formula & symmetry & system & experimental value & theory & volume [Å³ per atom] \\
\hline
NbPd3 & Fmmm & - & NbPd3 (I4/mmm): volume 15.01 Å³/atom (diffraction) & HSE06 & 15.1 \\
GeSi3C6 & #8 & at 5 GPa & - & HSEsol & 9.3 \\
TaNb3C2As2 & #156 & - & - & PET-OMat-S (machine-learned potential) & 14.6 \\
Hf-Zr-Al compound HfZrAl2 & #38 & - & - & PET-OMAD-S (machine-learned potential) & 18.9 \\
WMoSiGe3 & #8 & -1% uniaxial strain along [100] & - & PBEsol & 14.4 \\
scandium indium selenide ScInSe2 & #194 & +1% biaxial strain in the (0001) plane & - & r2SCAN-L & 25.9 \\
Ti-Co-Al compound TiCo4Al3 & #139 & - & - & PET-OMat-S (machine-learned potential) & 12.0 \\
Nb-Fe-Sn compound Nb2Fe3Sn2 & #160 & - & - & LDA & 15.1 \\
MgGeP2 & I-42d & +1% biaxial strain in the (100) plane & - & SevenNet-0 (machine-learned potential) & 22.8 \\
PbSi2CGe2 & #156 & +3% biaxial strain in the (11-20) plane & - & HISS & 20.8 \\
Ni-Pd-Ga compound Ni3PdGa8 & #221 & - & - & MS-PBEl & 15.6 \\
lithium indium telluride LiInTe2 & #164 & +0.75% uniaxial strain along [11-20] & - & r²SCAN & 27.5 \\
V9Ti2Re & Cmmm & +2% biaxial strain in the (010) plane & - & PET-OMat-S (machine-learned potential) & 14.2 \\
strontium cadmium oxide Sr2CdO3 & #71 & - & - & r²SCAN & 15.8 \\
Au2CdSiSeTe3 & #8 & - & - & r²SCAN & 29.3 \\
hafnium platinum gallium antimonide Hf2Pt2GaSb & #122 & - & - & r²SCAN & 20.4 \\
two-layer pseudowollastonite (CaSiO3) & - & -1.2% uniaxial strain along [001] & unstrained CaSiO3 (C2/c): volume 13.27 Å³/atom (diffraction) & PET-MAD-S 1.6+D3(BJ) (machine-learned potential) & 13.0 \\
magnesium zinc oxide MgZnO2 & #115 & -4.5% biaxial strain in the (001) plane & - & PBEsol & 11.5 \\
BaN6 & Fddd & - & - & HSE06 & 17.6 \\
Pd-Li compound Pd7Li & #225 & - & - & GFN1-xTB (tight binding) & 15.3 \\
Y-Sc-Pd-Ga compound YScPd2Ga2 & #164 & - & - & r2SCAN+SOC & 18.6 \\
SnSeS & #24 & - & - & r²SCAN & 30.8 \\
TiAl2 & Pmmn & - & TiAl2 (Cmmm): volume 16.09 Å³/atom (diffraction) & optPBE-vdW & 16.8 \\
lanthanum copper oxide LaCuO2 & #194 & -0.5% biaxial strain in the (0001) plane & unstrained LaCuO2 (R-3m): volume 18.10 Å³/atom (diffraction) & PET-MAD-S 1.6 (machine-learned potential) & 17.8 \\